DFT results

Crystal & Symmetry & System & Theory & Remark & Result & experiment \\
\hline
TiMo2Co & Imm2 & +−+− spin arrangement & PBEsol & - & magnetic moment 0.00 μB per atom & - \\
Fe2Pt2PdNi & P4mm & - & PBEsol+SOC & - & magnetic moment 1.22 μB per atom & - \\
TiNb5Ge3 & R3 & - & vdW-DF2 & doubtful: it includes the strain energy of another functional's geometry & formation energy 0.11 eV per atom & - \\
PInO3 & Pnma & - & SevenNet-l3i5 (machine-learned potential) & - & bulk modulus 80 GPa & - \\
stannite Cu2HgGeS4 & I-42m & - & MVS & - & computed smallest direct gap 0.907 eV & Cu2HgGeS4 (high-temperature orthorhombic, Pmn21): band gap = 1.6 eV \\
MoIrNi & P2_1/m & - & PBEsol & - & formation energy -0.24 eV per atom & - \\
Cu2GeSe3 & Cmc2_1 & biaxially strained by -1% in the (010) plane & HSE06 & - & computed smallest direct gap 0.983 eV; energy relative to the unstrained cell 1.589 meV/atom; mean in-plane stress, positive in tension -1.085 GPa & unstrained Cu2GeSe3 (Imm2): band gap = 0.78 eV \\
NbVAu8Ag2 & P4/mmm & - & r²SCAN-L & - & density of states within about 0.4 eV of the Fermi level 0.531 states/eV per atom & - \\